1. perovskite KZnF3, ε_[001] = +1%, uniaxial: DFT (PBEsol) lowest q = 0 optical phonon frequency ν_opt (minus sign if imaginary) 117.8 1/cm, average high-frequency dielectric constant 2.403, isotropically averaged refractive index n(λ → ∞) 1.550, birefringence n_∥ − n_⊥ relative to the optic axis 0.001; vs experimental value: unstrained KZnF3 (Pm-3m): electronic permittivity = 2.17 (single crystal, infrared reflectivity at room temperature), refractive index = 1.53 (at 589 nm)
2. trigonal Cd1 Hg1 S1 Te1 in P3m1, #156, ε_[0001] = +1.2%, uniaxial: DFT (PBEsol) a 4.339 angstrom, c lattice constant 7.254 angstrom, calculated density 6.638 g/cc, average nearest-neighbor distance 2.618 angstrom, shortest Te nearest-neighbour distance 2.769 angstrom, distance from Te to its farthest first-shell neighbor 2.828 angstrom
3. tetragonal Ca2 Cl2 Cu1 O2 in I4/mmm, #139, [110], [001] shear strain component = +2.4%: DFT (PBEsol) density of states within about 0.2 eV of the Fermi energy 0.122 states/eV per atom, E_strained − E_unstrained 0.800 meV atom⁻¹, shear stress 0.679 GPa
4. tetragonal Ba1 Fe2 O6 Zr1 in P4/mmm, #123: DFT (PBEsol) (remark: doubtful) E_f -2.1 eV per atom